DFT results

Task: estimate the HISS result for CrN$_5$Nb$_2$Ti$_2$ (R$\bar{3}$m) (R$\bar{3}$m-ordered, unlike-pair fraction 29%).
Answer: net moment 0.26 μB/atom

Task: estimate the DFT-r2SCAN result for SbSc$_4$Te$_4$ (C2/m).
Answer: density of states within about 0.2 eV of the Fermi level 0.325 states/eV per atom

Task: estimate the CHGNet 0.3.0 (machine-learned potential) result for LiAs3O8 (C2/m) (-1.5% biaxial strain in the (001) plane).
Answer: volume 12.3 Å³/atom

Task: estimate the DFT-r2SCAN result for CdGeInS$_4$Tl (I222).
Answer: energy of formation -0.54 eV/atom

Task: estimate the DFT-PBEsol result for Ta6FeC3S6 (C2/m).
Answer: density 10.09 g/cm³, mean distance to the nearest neighbour 2.231 Å, lattice constant a 5.646 Å, lattice constant b 9.772 Å, lattice constant c 8.387 Å and β of the conventional cell 103.1 °

Q: What does DFT (LDA) give for U2Co3Si (P63/mmc) (+3.6% biaxial strain in the (0001) plane, other dimensions held)?
A: The net moment is 0.11 μB/atom.

Q: What does DFT-PBEsol give for As$_2$CsHg$_4$Rb (Pmm2)?
A: The volume is 32.0 Å³/atom.

Q: What does SevenNet-0 (machine-learned potential) give for Au2Cu7Sn3 (P3m1)?
A: The bulk modulus is 89 GPa.

Q: What does DFT-PBEsol give for Ti4Ag3AuZn8 (I4/mmm)?
A: The volume is 15.3 Å³/atom.

Q: What does OFR2 give for B$_2$NbZr (Amm2)?
A: The energy of formation is -0.77 eV/atom.

Task: estimate the MACE-MPA-0 (machine-learned potential) result for Hf$_2$OTi (Cc) (in the unit cell of Hf$_2$ZrO).
Answer: shear modulus (Hill average) 49.41 GPa, Young's modulus (Hill average) 129.5 GPa, Poisson's ratio (Hill average) 0.310, longitudinal speed of sound in a polycrystal 4.245 km/s, transverse speed of sound in a polycrystal 2.227 km/s and elastic Debye temperature 285.4 K

Q: What does mTASK give for pyrochlore Lu$_2$O$_7$Pt$_2$ (under biaxial strain of -3.6% in the (111) plane)?
A: The onset of strong absorption (10 per μm) is 3.478 eV, the reflectance at 589 nm is 19.64 %, the refractive index at 589 nm is 2.592, the extinction coefficient at 589 nm is 0.000, the refractive index at 193 nm is 1.852 and the extinction coefficient at 193 nm is 1.267.

Task: estimate the DFT-r2SCAN result for PbGe4O9 (C2) (+2.4% uniaxial strain along [100]) (remark: doubtful).
Answer: hole mass (harmonic mean over directions) 2.925 m_e

Task: estimate the DFT-HSE06 result for MoPt3 (R-3m).
Answer: energy of formation -0.20 eV/atom

Task: estimate the DFT-PBEsol result for LaN$_2$OTa (Fmmm) (under uniaxial strain of +3% in the [100] direction).
Answer: hole mass (harmonic mean over directions) 0.303 m_e, energy relative to the unstrained cell 11.46 meV/atom and uniaxial stress, positive in tension 9.344 GPa

Q: What does rev-vdW-DF2 give for Cl$_6$InLu (C2/m) (remark: doubtful)?
A: The hole mass (harmonic mean over directions) is 1.481 m_e.

Q: What does DFT-r2SCAN give for AgCu$_2$O$_4$P (I$\bar{4}$2m)?
A: The volume is 11.8 Å³/atom.

Q: What does DFT-HSE06 give for Li2HfZr3N6 (Cm) (at 6 GPa)?
A: The longest distance from N to its first shell of neighbours is 2.356 Å and the change in volume is -4.009 %.

Q: What does DFT-PBEsol give for Ag$_2$BiK$_3$NaSb (P1)?
A: The hole mass (harmonic mean over directions) is 0.971 m_e and the energy relative to the Pm order with 48% unlike pairs is 1.265 meV/atom.

Task: estimate the HSE12s result for Au$_2$Co$_7$ (P$\bar{3}$1m) (in the unit cell of Pd$_7$Au$_2$).
Answer: net moment 1.79 μB/atom

Q: What does DD-PBE0 give for ILi$_6$O$_5$P (F$\bar{4}$3m) (under biaxial strain of +3% in the (001) plane)?
A: The theoretical band gap is 7.94 eV.

Q: What does DFT (LDA) give for C$_6$H$_4$F$_4$Br$_2$P$_2$ (P$\bar{1}$)?
A: The hole mass (harmonic mean over directions) is 1.762 m_e.

Task: estimate the GFN1-xTB (tight binding) result for Ga5NPAs3 (Imm2).
Answer: volume 21.0 Å³/atom

Q: What does DFT (LDA) give for CS2 (P42/mnm) (at 0.5 GPa) (remark: without LO-TO splitting)?
A: The top optical phonon is 1540 cm-1.
Experimentally, CS2 (Cmce) at ambient pressure has a highest zone-centre phonon of 1530 cm⁻¹ (ATR infrared).

Q: What does DFT-r2SCAN give for Cd$_6$S$_2$SeTe$_3$ (Cm) (under biaxial strain of -1% in the (001) plane)?
A: The lattice constant a is 14.54 Å, the lattice constant b is 4.398 Å, the lattice constant c is 12.59 Å, the density is 5.461 g/cm³, the mean distance to the nearest neighbour is 2.648 Å and the shortest distance from Te to its first shell of neighbours is 2.784 Å.

Task: estimate the MACE-MPA-0 (machine-learned potential) result for MnS$_4$Ti$_2$ (C2/m) (pressurized to 2 GPa).
Answer: volume 16.8 Å³/atom

Task: estimate the DFT-PBEsol result for Al$_2$CuInO$_4$ (P$\bar{6}$m2) (under uniaxial strain of -0.75% in the [11$\bar{2}$0] direction).
Answer: lowest optical phonon at the zone centre (negative if imaginary) 58.23 cm⁻¹

Task: estimate the HSE06+BSE result for Bi$_2$GaLaO$_6$ (R3) (in the unit cell of Bi$_2$LaAlO$_6$).
Answer: reflectance at 589 nm 19.57 % and refractive index at 589 nm 2.587

Q: What does DFT-r2SCAN give for Al$_2$MgSiZn (I4mm)?
A: The energy of formation is 0.01 eV/atom.

Task: estimate the GFN1-xTB (tight binding) result for PtS$_8$SnTi$_2$ (P2/m) (under biaxial strain of -1% in the (001) plane) (remark: doubtful: it relaxed to a cell whose proportions differ from the given one's by over 8%).
Answer: density of states within about 0.4 eV of the Fermi level 0.562 states/eV per atom, energy relative to the unstrained cell 1.152 meV/atom and mean in-plane stress, positive in tension -1.290 GPa

Q: What does r2SCAN+D3(BJ) give for C$_{16}$H$_{11}$IO (P1) (pressurized to 2 GPa)?
A: The lattice constant a is 3.774 Å, the lattice constant b is 6.855 Å, the lattice constant c is 11.45 Å, the density is 2.091 g/cm³, the mean distance to the nearest neighbour is 1.179 Å and the shortest distance from C to its first shell of neighbours is 1.077 Å.

Task: estimate the DFT-HSE06 result for CsIO$_6$Pd (P312).
Answer: theoretical smallest direct gap 3.162 eV